Simulation summary

r²SCAN gives Heusler LuPd₂In a minimum over directions of the r2SCAN phonon-limited resistivity ρ at 300 K of 15.15 μΩ·cm, a ratio of the largest to the smallest principal resistivity calculated with r2SCAN of 1, a phonon-limited resistivity at 77 K from the Ziman formula (r2SCAN) of 3.34 μΩ·cm, a phonon-limited temperature coefficient of resistivity α (r2SCAN, 300 K) of 0.341 % per K, a Drude relaxation time at 300 K (r2SCAN) of 8.1 fs and a r2SCAN plasma frequency of 6.30 eV.
r²SCAN gives SrPd₂Ag₃ (Amm2, No. 38) an enthalpy of formation of -0.35 eV atom⁻¹.
r2SCAN+rVV10 predicts that PdGa₂Br₈ (C2/m, No. 12) has an atomic volume of 31.0 Å³ per atom. Experiment gives it a volume of 33.46 Å³/atom (diffraction).
r²SCAN gives NaLi₂PH₂ (Pmc2₁, No. 26) a ρ_calc of 1.48 g/cm^3, a decomposition energy (negative if stable) of 39 meV atom⁻¹ and an atomisation energy per atom of 2.50 eV atom⁻¹.
GGA-PBEsol gives GeNb₃Se₃ (P6₃/m, No. 176) a charge-current spin polarization Pj (majority spin positive) of 0.0 % and a plasma frequency anisotropy ωp,max/ωp,min of 1.74.
r²SCAN predicts that ScTiNbO₆ (P4₂nm, No. 102) (remark: without LO-TO splitting) has a highest Γ-point phonon frequency of 825 cm-1.
isotropic Eliashberg theory in PBEsol gives RaPt (P63/mmc) a superconducting critical temperature Tc from the isotropic Eliashberg equations of 0.0 K.
AMSET (r2SCAN's bands fitted to HSE06's, with spin-orbit coupling) gives spinel Sn3N4 (Fd-3m) a Seebeck coefficient calculated with AMSET at 300 K and an electron concentration of 10¹⁹ cm⁻³ of -79 μV K⁻¹, an inverse electron lifetime due to polar phonons in the impurity-free crystal at 300 K of 5.8 per ps and a polar optical phonon (POP) fraction of intrinsic electron scattering at 300 K of 93 %.